Calculated properties

Formula & Symmetry & System & Method & Remark & Result & experiment \\
\hline
Pb$_{3}$TiZr$_{2}$O$_{9}$ & #65 & - & r²SCAN & - & calculated band gap 2.97 eV & - \\
GeSi$_{2}$O$_{6}$ & #21 & pressure: 6 GPa & GGA-PBE & - & unit cell dimension a 5.123 Å; lattice parameter b 8.864 Å; length of lattice vector c 5.690 Å; volumetric mass density 2.889 g cm⁻³; average nearest-neighbor distance 1.632 Å; smallest first-neighbour distance of silicon 1.612 Å & - \\
GaAlNP & #156 & -2% (10-10) biaxial strain & GGA-PBEsol & without LO-TO splitting & highest phonon wavenumber at q = 0 (without LO–TO splitting) 692 cm⁻¹ & - \\
ZnSiO$_{3}$ (zinc metasilicate) & #12 & - & rigid-ion Morse (force field) & doubtful: it relaxed to a cell whose proportions differ from the given one's by over 8% & volume 10.8 Å^3/atom & ZnSiO3 (C2/c): volume = 11.05 Å³/atom (diffraction) \\
Na$_{4}$NiV$_{2}$O$_{6}$ & #12 & - & PBE+U & - & volume 14.8 Å^3/atom & - \\
Sb$_{2}$S$_{3}$ (antimony trisulfide) & #62 & uniaxial [010] strain of +1.5% & PBE+D3(BJ) & - & volume 23.6 Å^3/atom & unstrained Sb2S3 (Pnma): volume = 24.36 Å³/atom (diffraction) \\
2H-copper aluminum oxide & #194 & - & HSE & - & calculated direct band gap 4.059 eV & - \\
TiSe2 & P42/nmc & - & vdW-DF-cx+U & doubtful: the gap is so narrow that the bands may be crossed or inverted & calculated band gap 0.09 eV & TiSe2 (1T, normal state (1x1x1), P-3m1): band gap = 0.07 eV (300 K, earlier equilibrium experiments) \\
Hf$_{3}$VS$_{8}$ & #164 & +2% (0001) biaxial strain & LDA & - & largest atomic spin magnetic moment 1.213 μB & - \\
quaternary Heusler MnCoNiSn & F-43m & - & r²SCAN & - & net spin moment 1.49 μB per atom & saturation moment per atom = 1.2 μB (5 K, magnetisation isotherm to 50 kOe) \\
HfZrNb$_{2}$O$_{8}$ & #21 & - & MACE-MPA-0 (machine-learned potential) & - & softest optical mode frequency at q = 0 (negative if unstable) 68.30 cm⁻¹ & - \\
Y2ScGaN4 & R-3m & - & GGA-PBEsol & - & formation energy per atom -1.44 eV per atom & - \\
InAlSb$_{2}$ & #8 & - & MACE-MPA-0 (machine-learned potential) & - & volume 32.8 Å^3/atom & - \\
rock-salt aluminum antimonide & - & - & AM05 & - & calculated band gap 0.00 eV & AlSb (F-43m): band gap = 1.63 eV (300 K, bulk) \\
ReWS$_{2}$Se$_{2}$ & #156 & pressure: 4.5 GPa & SCAN & - & density of states within about 0.2 eV of the Fermi energy 0.395 states/eV per atom & - \\
Ga2SbAs & Pmn21 & - & GGA-PBEsol & - & volume 25.6 Å^3/atom & - \\
SnSi$_{11}$ & #21 & -1.5% (001) biaxial strain & r²SCAN & - & unit cell dimension a 2.676 Å; lattice parameter b 6.754 Å; length of lattice vector c 21.17 Å; volumetric mass density 3.712 g cm⁻³; average nearest-neighbor distance 2.478 Å; smallest first-neighbour distance of tin 2.676 Å & - \\
Pb$_{3}$Ga$_{5}$ & #21 & - & PET-MAD-S 1.6 (machine-learned potential) & - & volume 24.0 Å^3/atom & - \\
Bi$_{3}$Sb$_{2}$Te$_{5}$ & #166 & - & r²SCAN & doubtful: it includes the strain energy of another functional's geometry & formation energy per atom -0.01 eV per atom & - \\
Pb$_{2}$HfZrO$_{6}$ & #160 & - & MACE-MPA-0 (machine-learned potential) & - & softest optical mode frequency at q = 0 (negative if unstable) -57.50 cm⁻¹ & - \\
Ru$_{2}$Ni$_{2}$Cu & #12 & -1.6% (100) biaxial strain & GGA-PBEsol & - & density of states within about 0.2 eV of the Fermi energy 1.126 states/eV per atom; strain-induced change in total energy 8.139 meV per atom; half-trace of the in-plane stress tensor (compression negative) -6.967 GPa & - \\
MoWS$_{2}$Se$_{2}$ & #156 & - & vdW-DF-C09 & - & calculated direct band gap 1.488 eV & MoWS2Se2 (alloy, P63/mmc): optical gap = 1.74 eV (nanostructure, UV-Vis absorbance) \\
GeTiO$_{4}$ & #113 & +1.6% (001) biaxial strain & GGA-PBE & - & orientationally averaged effective hole mass (harmonic average) 1.898 m₀; strain-induced change in total energy 4.612 meV per atom; half-trace of the in-plane stress tensor (compression negative) 4.733 GPa & - \\
tetragonal strontium carbide & - & uniaxial [001] strain of +3% & GGA-PBE & - & volume 19.6 Å^3/atom & unstrained SrC2 (I4/mmm): volume = 19.09 Å³/atom (diffraction) \\
CsCdI$_{2}$Br & #47 & uniaxial strain ∥ [010]: +2.4%, transverse dimensions constant & LDA & without LO-TO splitting & highest phonon wavenumber at q = 0 (without LO–TO splitting) 138 cm⁻¹ & - \\
Sc$_{2}$AlB$_{3}$N$_{6}$ & #174 & - & PBE+D3(BJ) & - & volume 11.9 Å^3/atom & - \\
Ag6TeSe5 & P3m1 & -3% biaxial strain in the (0001) plane & GGA-PBE & - & unit cell dimension a 4.300 Å; length of lattice vector c 19.42 Å; volumetric mass density 6.246 g cm⁻³; average nearest-neighbor distance 2.556 Å; smallest first-neighbour distance of silver 2.558 Å; d$_{max}$ from Ag to its first coordination shell 2.761 Å & - \\
WMoSe$_{4}$ & #187 & - & optB88-vdW & - & softest optical mode frequency at q = 0 (negative if unstable) 20.38 cm⁻¹ & - \\
MoSnS4 & Cmmm & on the lattice of VSnS4 & GGA-PBEsol & - & density of states within about 0.2 eV of the Fermi energy 0.543 states/eV per atom; spin polarization near the Fermi level 4.38 %; largest atomic spin magnetic moment 0.675 μB & - \\
Pb$_{2}$ZnO$_{3}$ & #12 & - & r²SCAN & - & calculated direct band gap 2.319 eV & - \\
CdZn$_{2}$S$_{3}$ & #119 & +2% (001) biaxial strain, out-of-plane dimension fixed & PBE+D3 & - & calculated direct band gap 1.424 eV & - \\
HfZr3N4 & Cmmm & - & PET-OMat-S (machine-learned potential) & - & volume 12.0 Å^3/atom & - \\